Calculated properties

## cubic LuPt₇ [Fm3̄m, #225]
PBEsol results
enthalpy of formation: -0.50 eV atom⁻¹

## monoclinic FePtCuNi₂ [Cm, #8], ordered, space group R3m, 20% unlike pairs
r2SCAN results
theoretical energy gap: 0.00 eV

## orthorhombic Mg₂CoCuN₂ [Pmmm, #47]
r2SCAN results
remark: doubtful: two programs disagree under PBEsol
enthalpy of formation: -0.36 eV atom⁻¹

## rhombohedral ordered Li₀.₅Na₀.₅PbCl₃ [R3, #146], ordered, space group R3, 38% unlike pairs
HSE06 results
relative energy taking the R3 atomic ordering with 100% unlike-species pairs as zero: 17.55 meV/atom

## CaIr2In2 [P21/m]
LDA results
remark: doubtful: it includes the strain energy of another functional's geometry
ΔE (vs. Fmmm phase): 40.48 meV/atom

## rhombohedral NaLiGeTeO₆ [R3, #146], +2% equibiaxial strain in (0001), other strain components zero
PET-MAD-S 1.6 (machine-learned potential) results
E_strained − E_unstrained: 9.991 meV/atom
avg. in-plane stress (+ = tension): 6.551 GPa

## Cu6Ge [R-3m], on the lattice of Cu6Sn
AM05 results
electronic DOS in a window of about ±0.2 eV centered on the Fermi energy: 0.303 states/eV per atom

## Ta3W2Mo [Cmmm]
optB88-vdW results
remark: doubtful: it includes the strain energy of another functional's geometry
enthalpy of formation: -0.13 eV atom⁻¹

## PbSb2O6 [P-31m], -0.75% uniaxial strain along [1-100]
LDA results
harmonic mean of the directional hole effective masses: 0.714 m_0
E_strained − E_unstrained: 0.361 meV/atom
tension-positive uniaxial stress: -1.031 GPa

## Ag2AlInSTe3 [P1]
PBEsol results
me*: 0.08 m_0

## tetragonal LaIr₂Sn₂ [I4/mmm, #139]
PBEsol results
elastic modulus C33: 196.5 GPa
elastic modulus C44: 57.71 GPa
νH: 0.311
polycrystalline longitudinal sound velocity: 4.116 km s⁻¹
vt (polycrystal): 2.155 km s⁻¹
elastic Debye temperature θD: 257.8 K

## trigonal Fe₂Al₂Si [P3̄m1, #164]
r2SCAN results
B0: 173 GPa

## trigonal Ga₃Al₅N₇P [P3m1, #156], sheared by +2.25% between the [11̄00] and [0001] axes
SevenNet-0 (machine-learned potential) results
E_strained − E_unstrained: 1.159 meV/atom
shear component of the stress tensor: 1.374 GPa

## monoclinic ordered Si₂.₅Ge₁.₅C [Cm, #8], P = 12 GPa
GFN1-xTB (tight binding) results
electronic DOS in a window of about ±0.2 eV centered on the Fermi energy: 0.100 states/eV per atom

## orthorhombic Hf₂ZnAl [Pmmm, #47]
PBEsol results
average volume per atom: 17.8 A^3/atom

## tetragonal Ta₂PdSb₃ [P4̄m2, #115], in the unit cell of Hf₂PdSb₃
PBEsol results
B0: 100 GPa

## cubic ScPtAgAl [F4̄3m, #216], in the unit cell of ScPtCuAl
HSE06 results
theoretical energy gap: 0.00 eV

## Au2InPd7Sn2 [Cm], at 20 GPa
v2-sregTM results
electronic DOS in a window of about ±0.4 eV centered on the Fermi energy: 0.373 states/eV per atom

## monoclinic AgCu₂AsSe₃S [Cm, #8]
MACE-MPA-0 (machine-learned potential) results
lowest optical-branch frequency at the BZ center (negative for an imaginary mode): 40.30 cm⁻¹

## double perovskite tricalcium tungstate, +1.5% equibiaxial strain in (100)
PBEsol results
average volume per atom: 13.0 A^3/atom
experiment: unstrained Ca3WO6 (P21/c): volume = 12.91 Å³/atom (diffraction)

## orthorhombic CrFePt₂ [Pmma, #51]
PET-OMat-S (machine-learned potential) results
energy relative to the ordered Pmm2 structure: -3.906 meV/atom

## Ga5AlSb4As2 [Cm]
LDA results
remark: doubtful: it includes the strain energy of another functional's geometry
enthalpy of formation: -0.17 eV atom⁻¹

## cubic AsSb [Fm3̄m, #225]
HSE06+D3(BJ) results
remark: doubtful: it includes the strain energy of another functional's geometry
ΔE (vs. C2/m phase): 30.54 meV/atom

## tetragonal MgScZr [I4mm, #107]
MACE-MPA-0 (machine-learned potential) results
remark: without LO-TO splitting
top zone-centre optical mode: 216 cm⁻¹

## monoclinic Y₆Si₂PTe₃ [C2/m, #12], +2% equibiaxial strain in (001)
r2SCAN results
electronic DOS in a window of about ±0.4 eV centered on the Fermi energy: 0.234 states/eV per atom
E_strained − E_unstrained: 8.422 meV/atom
avg. in-plane stress (+ = tension): 2.454 GPa

## rhombohedral LaFe₂BiO₆ [R3̄, #148]
PET-OMat-S (machine-learned potential) results
remark: not the ground state
lowest optical-branch frequency at the BZ center (negative for an imaginary mode): 56.81 cm⁻¹

## triclinic CH₃N₃O₂Se [P1̄, #2], +1.6% equibiaxial strain in (010), other strain components zero
HSE06+BSE results
electron–hole binding energy of the lowest direct excitonic state: 3.348 eV
photon energy of the first optically allowed exciton resonance: 3.019 eV

## PbMnWO6 [P312], spins up-up-down-down
AM05 results
net magnetic moment μ: 0.00 μ_B/atom

## tetragonal MgSn₃O₄ [I4mm, #107]
r2SCAN+D3(BJ) results
me*: 0.46 m_0

## hexagonal Hf₂N₂Se [P6₃/mmc, #194]
PBEsol results
enthalpy of formation: -1.81 eV atom⁻¹

## orthorhombic Ag₂InBi₃ [Amm2, #38], +1.5% equibiaxial strain in (001)
LDA results
electronic DOS in a window of about ±0.2 eV centered on the Fermi energy: 0.440 states/eV per atom

## cubic UNi₂In [Fm3̄m, #225], +1.2% equibiaxial strain in (001)
HISS results
electronic DOS in a window of about ±0.2 eV centered on the Fermi energy: 0.723 states/eV per atom
mean magnitude of the group velocity on the Fermi surface: 3.799 10⁵ m/s
E_strained − E_unstrained: 3.126 meV/atom
avg. in-plane stress (+ = tension): 2.477 GPa